crystal	space group	measured	functional	remark	magnetic moment [μ_B/atom]
γ-AlTi	P4/mmm	-	PBE+D3	-	0.00
BiPdGd	F-43m	-	r2SCANh	in its own antiferromagnetic order	0.00
fcc Pt	-	-	vdW-DF-cx	-	0.00
D022 Pt3V	I4/mmm	saturation moment per atom = 0.025 μB (4.2 K, high-field magnetization to 150 kOe)	SCAN	in its own antiferromagnetic order	0.00
L12 Rh3Ta	-	-	vdW-DF2	-	0.00
CdCl2-type NiI2	-	-	PBE0	in its own antiferromagnetic order	0.00
B2 RhY	Pm-3m	-	vdW-DF2	-	0.00
BaYb2CuO5	Pnma	-	PBE0	-	0.00
Co2Sr2O5	Ima2	-	LAK	in its own antiferromagnetic order	0.00
In3Ce	Pm-3m	-	DFT-PBE	in its own antiferromagnetic order	0.00
AgGdGe	P-62m	-	BEEF-vdW	-	2.34
ferberite (FeWO4)	P2/c	-	vdW-DF2	in its own antiferromagnetic order	0.00
GdC2	I4/mmm	-	vdW-DF2	in its own antiferromagnetic order	0.00
FeB-type MnB	Pnma	saturation moment per atom = 0.915 μB (orthorhombic FeB-type, ceramic, 5 K, SQUID magnetic hysteresis)	MS2	-	0.95
θ-Fe3C	-	saturation moment per atom = 1.2 μB (cementite, 291 K, average per Fe atom at 18 C)	B3LYP	-	2.02
Heusler AlNbNi2	-	-	PBE+D3	-	0.00